[GGA-PBE] Ti3AlC2 MAX phase: longitudinal acoustic velocity (v_L) = 8.82 km s⁻¹, shear sound velocity = 5.50 km s⁻¹, θ_D = 771 K; vs lab value: longitudinal speed of sound = 8.88 km/s (polycrystal, ultrasonic pulse-echo), transverse speed of sound = 5440 m/s, or 5.44 km/s (312 MAX phase), Debye temperature = 758 K (polycrystal, from elastic constants, ultrasonic pulse-echo)
[B3LYP] spinel ZnGa2O4 (remark: the highest polar mode's): ν_TO(Γ) = 535 cm⁻¹
[r2SCAN+rVV10] cubic CdF2: ε(0) = 8; vs lab value: static permittivity = 8 (cubic fluorite, radio-frequency impedance)
[PBE+D3] orthorhombic Cr7C3: theoretical E_gap = 0.0 eV; vs lab value: Cr7C3 (hexagonal, P63mc): band gap = 0 eV (metallic, no gap)
[r2SCAN+D4] scheelite-type BaWO4 (remark: the highest of several in any direction): longitudinal optical phonon frequency at the Γ point = 904 cm⁻¹
[RPBE] chalcopyrite-type ZnSnSb2: theoretical E_gap = 0.0 eV; vs lab value: band gap = 0.4 eV (chalcopyrite)
[GGA-PBEsol] Ba6Al4(B6O13)(B6O14)(BO3)2 (space group No. 2): unit-cell edge length a = 7.021 Å, unit cell dimension b = 13.874 Å, unit-cell parameter c = 14.671 Å, interaxial angle alpha = 86.43 °, angle between the a and c axes = 89.21 °, γ = 83.70 °
[r2SCAN+rVV10] 1T-TiSe2 (remark: the same as without the splitting, since it is a metal in r²SCAN+rVV10): maximum phonon frequency at Γ with the non-analytical term correction = 302 cm⁻¹